First-principles data

Sb2V2P3Cl3 [Pmm2] by PBE => D(E) averaged from about 0.2 eV below to about 0.2 eV above EF 0.630 states/eV per atom, spin polarization ratio near the Fermi energy 46.46 %, highest spin magnetic moment among all atomic sites 1.655 μB
GaFeMnAs [P2_1], (010) in-plane biaxial strain of +1.5% by r2SCAN => D(E) averaged from about 0.2 eV below to about 0.2 eV above EF 0.525 states/eV per atom, spin polarization ratio near the Fermi energy -14.12 %, highest spin magnetic moment among all atomic sites 2.618 μB
MoNbTiSi6 [P2], (001) in-plane biaxial strain of +0.75% by r2SCAN => D(E) averaged from about 0.2 eV below to about 0.2 eV above EF 0.305 states/eV per atom, strain-induced change in total energy 2.117 meV per atom, half-trace of the in-plane stress tensor (compression negative) 3.408 GPa
Ru2PtNi [Pmmm] by revTPSS => D(E) averaged from about 0.2 eV below to about 0.2 eV above EF 1.426 states/eV per atom, mean carrier speed at the Fermi energy 2.971 10⁵ m/s
gold (Au) [Fm-3m] by r2SCAN => D(E) averaged from about 0.2 eV below to about 0.2 eV above EF 0.271 states/eV per atom, mean carrier speed at the Fermi energy 14.23 10⁵ m/s, G_VRH 19.13 GPa, Young's modulus (Voigt–Reuss–Hill average) 55.13 GPa, C11 170.5 GPa, C12 147.8 GPa; vs experimental value: shear modulus 27 GPa, Young's modulus 78 GPa (fcc), C11 186 GPa (fcc, single crystal, 298 K), C12 162.8 GPa (A1, single crystal, 298 K, adiabatic)
W2NbCN2 [C2], +0.75% shear, axes [100] and [010] by LDA => D(E) averaged from about 0.2 eV below to about 0.2 eV above EF 0.296 states/eV per atom
CoLi6Sb2 [P-62m] by LDA (remark: doubtful) => D(E) averaged from about 0.2 eV below to about 0.2 eV above EF 0.611 states/eV per atom
ferrous selenide (FeSe) [F-43m] by MS2 (remark: not the ground state) => D(E) averaged from about 0.2 eV below to about 0.2 eV above EF 1.311 states/eV per atom, mean carrier speed at the Fermi energy 3.135 10⁵ m/s, spin polarization ratio near the Fermi energy -54.61 %, highest spin magnetic moment among all atomic sites 2.789 μB